| formula | symmetry | system | functional | remark | result | measured |
|---|---|---|---|---|---|---|
| MoB2 | - | (11-20) film, about 11 Å thick | WC | - | electronic density of states near the Fermi level (within about 0.2 eV) 0.504 states/eV per atom | - |
| WSi2 | - | (001) film, about 12 Å thick | PW91 | - | electronic density of states near the Fermi level (within about 0.2 eV) 0.518 states/eV per atom | - |
| InSb | Imm2 | (100) surface, 16.8 Å film | DFT (PBEsol) | doubtful | electronic density of states near the Fermi level (within about 0.2 eV) 0.395 states/eV per atom | - |
| In3N2As | Imm2 | - | DFT (PBEsol) | - | electronic density of states near the Fermi level (within about 0.2 eV) 0.097 states/eV per atom | - |
| orthorhombic TiSi(100) slab | Cmmm | 9.0-Å-thick slab | DFT-LDA | doubtful | electronic density of states near the Fermi level (within about 0.2 eV) 0.779 states/eV per atom | - |
| rhombohedral Ti₂Te₂P | R3̄m | - | DFT-LDA | - | electronic density of states near the Fermi level (within about 0.2 eV) 0.454 states/eV per atom | - |
| epsilon-TiO(101̄1) slab | - | 4.7-Å-thick slab | DFT (PBEsol) | - | electronic density of states near the Fermi level (within about 0.2 eV) 0.644 states/eV per atom | - |
| NbSeTe | P-3m1 | sheet, 5 layers | DFT-LDA | - | electronic density of states near the Fermi level (within about 0.2 eV) 1.013 states/eV per atom | - |
| monoclinic HfZrS₂Te₂ | Pm | - | DFT-LDA | doubtful: the k-mesh, or the interpolation on it, may be too coarse | electronic density of states near the Fermi level (within about 0.2 eV) 0.226 states/eV per atom | - |
| tetragonal Co₂B | I4/mcm | - | DFT (PBEsol) | - | electronic density of states near the Fermi level (within about 0.2 eV) 1.064 states/eV per atom; spin polarisation near the Fermi level -49.62 %; maximum local spin moment 0.902 Bohr magnetons | ordered moment 0.81 μB (single crystal, for Co, magnetometry) |
| AgInSTe | R3m | (11-20) surface, 5.9 Å film | DFT (PBEsol) | - | electronic density of states near the Fermi level (within about 0.2 eV) 0.627 states/eV per atom | - |
| MgAg₃ | - | film, in (100) orientation,, about 8 Å thick, with calcium in place of the outermost magnesium | revPBE | doubtful | electronic density of states near the Fermi level (within about 0.2 eV) 0.389 states/eV per atom | - |